DFT results

InGaAlP₃ in No. 156, +2.4% [0001] uniaxial strain, lateral dimensions fixed by GW (G0W0 from PBE) -> theoretical band gap Eg 1.71 eV
Mg₂TiSiO₆ in No. 146 by GGA-PBE -> theoretical band gap Eg 3.49 eV
Ca₃Bi₂ (calcium bismuthide) in No. 164 by HSE -> theoretical band gap Eg 0.81 eV
Al₂BP₃ in No. 156, (0001)-plane biaxial strain: -2.4%, cell clamped out of plane by GGA-PBEsol -> theoretical band gap Eg 0.50 eV
zinc-blende ZnSe in No. 216, under uniaxial strain of -0.8% in the [001] direction by HSE06@PBE -> theoretical band gap Eg 2.37 eV; vs experiment: unstrained ZnSe (sphalerite, F-43m): band gap 2.58 eV (at Γ)
MgO in Fm-3m, at 1.5 GPa by GW (G0W0 from PBE) -> theoretical band gap Eg 7.27 eV; vs experiment: MgO (Fm-3m) at ambient pressure: band gap 7.7 eV (approximate)
VTaSi₂ in No. 187 by r²SCAN -> theoretical band gap Eg 0.00 eV
LiGa2 in Fm-3m, on the lattice of AuGa2 by GGA-PBE -> theoretical band gap Eg 0.00 eV
w-BN in P63mc by non-SCC DFTB (tight binding) -> theoretical band gap Eg 8.85 eV; vs experiment: BN (phase not stated): band gap 5.8 eV (298 K)
GaAlN2 in R-3m by HSE06@PBE -> theoretical band gap Eg 3.60 eV
Al₃NP₂ in No. 156, (112̄0) biaxial strain, ε = -0.8% by r²SCAN -> theoretical band gap Eg 0.60 eV
Pt₂Si (diplatinum silicide) in No. 189 by GGA-PBEsol -> theoretical band gap Eg 0.00 eV
ordered ZnSe₀.₅Te₀.₅ in No. 160 by PBE0@PBE -> theoretical band gap Eg 2.15 eV; vs experiment: ZnSe0.5Te0.5 (alloy, F-43m): band gap 2.3 eV
antifluorite rubidium selenide by HSE06@PBE -> theoretical band gap Eg 2.64 eV
dolomite-type Cd₀.₅Mg₀.₅CO₃ by GLLB-SC -> theoretical band gap Eg 6.50 eV
marcasite-type ruthenium diarsenide in No. 58, (001)-plane biaxial strain: +2%, cell clamped out of plane by GGA-PBEsol -> theoretical band gap Eg 0.47 eV; vs experiment: unstrained RuAs2 (Pnnm): band gap 0.69 eV (powder, temperature-dependent resistivity)
GeSi5 in I-4m2 by HSE06@PBE -> theoretical band gap Eg 1.09 eV
antifluorite sodium selenide, (110) biaxial strain, ε = +1% by DFT-LDA -> theoretical band gap Eg 2.04 eV
antifluorite K2Se in Fm-3m, at 2 GPa by r²SCAN -> theoretical band gap Eg 2.84 eV
SrAl4 in I4/mmm by GGA-PBE -> theoretical band gap Eg 0.00 eV
ordered LaAs₀.₅P₀.₅ in No. 123 by DFT-LDA -> theoretical band gap Eg 0.00 eV
antifluorite beryllium carbide, (001) biaxial strain, ε = +0.8% by GLLB-SC -> theoretical band gap Eg 1.83 eV
defect chalcopyrite zinc gallium telluride in No. 82 by HSE06@PBE -> theoretical band gap Eg 1.58 eV; vs experiment: band gap 1.35 eV (defect chalcopyrite, 298 K)
GaBP2 in P3m1, +1% biaxial strain in the (0001) plane by GW (G0W0 from PBE) -> theoretical band gap Eg 1.13 eV